MoZr2Se3Te3 (space group P3m1) was studied in rev-vdW-DF2, where its cell volume per atom equals 25.2 Å³/atom.
Within DFT-r2SCAN, NaMoIn2F6 (space group P4/mmm) (P4/mmm ordered phase, 67% dissimilar pairs) is found to have a cell volume per atom of 15.9 Å³/atom.
NaHf2Cl6 (space group P-31m) was studied in PET-OMat-S (machine-learned potential), where its cell volume per atom equals 24.8 Å³/atom.
HfTiMo2O10 (space group P-1) was studied in r²SCAN+rVV10, where its cell volume per atom equals 14.4 Å³/atom.
Y2Ru3Li (space group R-3m) was studied in PET-OMat-S (machine-learned potential), where its cell volume per atom equals 17.9 Å³/atom.
La2CoIr3B4C2 (space group C222) was studied in DFT-PBEsol, where its cell volume per atom equals 12.5 Å³/atom.
MnIrZn4 (space group Immm) was studied in DFT-HSE06 (remark: not the ground state), where its cell volume per atom equals 14.2 Å³/atom.
Within DFT-PBEsol, Ru4CoPtAl6 (space group P4/mmm) ((001)-plane biaxial strain: +1%) is found to have a cell volume per atom of 13.2 Å³/atom.
SrCu2GeSb2 (space group P-3m1) was studied in r²SCAN+SOC, where its cell volume per atom equals 22.7 Å³/atom.
Within MACE-MPA-0 (machine-learned potential), MgZnIn4Se8 (space group R3m) is found to have a cell volume per atom of 26.3 Å³/atom.
Within DFT-PBEsol, fcc Co is found to have a cell volume per atom of 10.4 Å³/atom. In experiments on Co (Fm-3m), the volume is 11.13 Å³/atom (291 K, diffraction).
Within DFT-PBEsol, CdPb4S4Se (space group R3m) (under uniaxial strain of +0.75% in the [11-20] direction) is found to have a cell volume per atom of 25.0 Å³/atom.
TiSiC2 (space group P-4m2) was studied in DFT-PBEsol, where its cell volume per atom equals 11.6 Å³/atom.
Within optB88-vdW, rutile MgF2 (space group P42/mnm) (-1% biaxial strain in the (001) plane) is found to have a cell volume per atom of 11.1 Å³/atom. Experimentally, unstrained MgF2 (P42/mnm) has a volume of 10.87 Å³/atom (diffraction).
Within DFT-PBEsol, Cu2MgCl4 (space group Aem2) (at 1.5 GPa) is found to have a cell volume per atom of 20.4 Å³/atom.
Ti4N3 (space group Cmmm) was studied in DFT-PBEsol, where its cell volume per atom equals 10.5 Å³/atom.
Bi2RuFeO6 (space group P4/mmm) (at 5 gigapascals) was studied in DFT-PBEsol, where its cell volume per atom equals 11.5 Å³/atom.
Within DFT (LDA), Hg2ZnSe2Te (space group I-4m2) is found to have a cell volume per atom of 27.3 Å³/atom.
Within DFT-r2SCAN, TiB12 (space group Fm-3m) is found to have a cell volume per atom of 7.6 Å³/atom.
NiAu2 (space group Cmcm) was studied in SCAN, where its cell volume per atom equals 14.8 Å³/atom.
FePdS2 (space group P-6m2) was studied in HISS (remark: doubtful), where its cell volume per atom equals 17.6 Å³/atom.
Within PET-MAD-S 1.6 (machine-learned potential), Sn2Ge3Se5 (space group R-3m) is found to have a cell volume per atom of 24.4 Å³/atom.
TiAuAl (space group P63/mmc) was studied in DFT-r2SCAN, where its cell volume per atom equals 16.2 Å³/atom.
CuAlF6 (space group P-3) (-2.4% biaxial strain in the (0001) plane) was studied in DFT-PBEsol (remark: doubtful), where its cell volume per atom equals 10.8 Å³/atom.